Calculated properties

- Li4CaBi2 (R-3m): DFT-PBEsol bulk modulus B_0 30 GPa
- Mo2AlSb3 (P-4m2): MACE-MPA-0 (machine-learned potential) (remark: doubtful: the cell is unstable against strain in DFT) bulk modulus B_0 139 GPa
- Zr2CSb (P6_3/mmc): TM electronic density of states near the Fermi level (within about 0.2 eV) 0.493 states/eV per atom
- Mg3Hf3Ir3InGa2 (Imm2): PET-OMAD-S (machine-learned potential) bulk modulus B_0 144 GPa
- NaMoGa2F6 (Fm-3m): DFT-PBEsol mean atomic volume 15.0 Å³/atom
- Zn3SiGe2P6 (C2): PET-MAD-S 1.6+D3(BJ) (machine-learned potential) bulk modulus B_0 80 GPa
- K4NaAg3O4 (I-42m): DFT (r2SCAN) mean atomic volume 16.9 Å³/atom
- MnCo2Ge (Fm-3m), -3% (001) biaxial strain: DFT-PBEsol mean atomic volume 11.0 Å³/atom
- SnHf2S2Se4 (C2): rVV10 mean atomic volume 25.5 Å³/atom
- scheelite lanthanum niobate, +1.5% axial strain in the [001] direction: hybrid DFT (HSE06) computed minimum direct band gap 5.869 eV; vs experimental value: LaNbO4 (C2/c): optical gap 4.35 eV (from a fit that allows for excitons, at an unstated temperature, by diffuse reflectance, on a powder)
- Rb2AgAsF6 (Fm-3m): G0W0+BSE binding energy of the lowest zero-momentum exciton 1.794 eV, spectral position of the lowest-energy bright exciton 4.312 eV, refractive index at λ = 589 nm from the Bethe–Salpeter equation 1.760
- NbBrCl (P3m1): PBEsol+DMFT (remark: doubtful: the cells may be in different spin or electronic states, so their differences needn't come from the stated change) computed energy band gap 0.00 eV